Calculated properties

Q: What does DFT-r2SCAN give for a (100) slab of Hf3Al2 (P42/mnm) (15.0 Å thick film)?
A: The γ_surf is 2.15 J m-2.

Task: estimate the DFT-PBEsol result for Na replacing Ca (Na_{Ca}) in CaInAlF6 (P312) (1/6 substitution) (remark: doubtful: the moment doesn't fit the electron count, so bands are partly filled on this k-mesh).
Answer: net spin magnetisation per cell 0.767 μB and largest atomic spin magnetic moment 0.048 μB

Task: estimate the r2SCAN+rVV10 result for FeAs2O (Pmc21).
Answer: largest atomic spin magnetic moment 3.182 μB

Task: estimate the r2SCAN+SOC result for a (110) slab of Hf3MoRu2 (P4/mmm) (11.4 Å thick film) (remark: doubtful: it includes the strain energy of another functional's geometry).
Answer: γ_surf 2.53 J m-2

Task: estimate the DFT-HSE06 result for a (110) slab of MgPtIn (F-43m) (11.1 Å thick film).
Answer: computed VBM–CBM gap 0.00 eV

Task: estimate the r2SCAN+D3(BJ) result for tetragonal YNbO4 (I41/a).
Answer: volume per atom 12.2 A^3/atom
Experiment gives YNbO4 (C2/c) a volume of 12.22 Å³/atom (diffraction).

Q: What does DFT-PBEsol give for a slab cut parallel to the (100) plane of FeCo4Ge (roughly 15 angstroms thick, using the ordered phase's crystallographic axes)?
A: The magnetic moment per atom is 1.31 μB/atom.

Task: estimate the DFT-PBEsol result for Ag3ZnIn8 (Pm-3m) (remark: without LO-TO splitting).
Answer: ω_max(Γ) 158 cm⁻¹